Calculated properties

* monoclinic S2Se2SnZr (space group Pm), neutral O_i center, 24-atom supercell: r²SCAN+rVV10 calculated widest gap near the Fermi level 0.539 eV, calculated gap between filled and empty levels 0.539 eV
* rhombohedral Li2NbO6Ta (space group R3): BLYP calculated widest gap near the Fermi level 3.456 eV, calculated gap between filled and empty levels 3.456 eV
* La4HfZr3O14 (space group R-3m), H substituting for O (next to 2 Zr), 1 in 28: HSEsol calculated widest gap near the Fermi level 3.751 eV, calculated gap between filled and empty levels 1.308 eV, net spin moment of the cell 1 μB, largest spin moment on one atom 0.087 μB
* Na7Al3O8 (space group P-1), neutral Li interstitial, 36-atom cell: GGA-PBEsol calculated widest gap near the Fermi level 2.844 eV, calculated gap between filled and empty levels 0.000 eV
* tetragonal BiOI (space group P4/nmm), Ge substituting for Bi, 1 in 8: HSE06@PBE (remark: doubtful) calculated widest gap near the Fermi level 0.986 eV; vs experiment: undoped BiOI (P4/nmm): band gap 1.71 eV (powder, optical absorption edge)
* triclinic Sb4Se3Te3 (space group P-1), Cl_Se center (6-fold site), 1 of 9 replaced: PBE+D3(BJ) calculated widest gap near the Fermi level 0.204 eV, calculated gap between filled and empty levels 0.000 eV; vs experiment: undoped Sb2Se1.5Te1.5 (alloy): optical gap 0.09 eV (optical properties)
* 8H-ZnS (space group P63mc), Se substituting for S (site 2 of 4), 1 in 24: HSE06@PBE calculated widest gap near the Fermi level 3.342 eV, calculated gap between filled and empty levels 3.342 eV; vs experiment: undoped ZnS (8H, P63mc): band gap 3.83 eV
* HfZrS3Se (space group P3m1), neutral S vacancy (site 2 of 3), 24-atom cell: HSE06 (remark: doubtful: the moment doesn't fit the electron count, so bands are partly filled on this k-mesh) calculated widest gap near the Fermi level 0.292 eV, calculated gap between filled and empty levels 0.000 eV, net spin moment of the cell 1.5 μB, largest spin moment on one atom 0.178 μB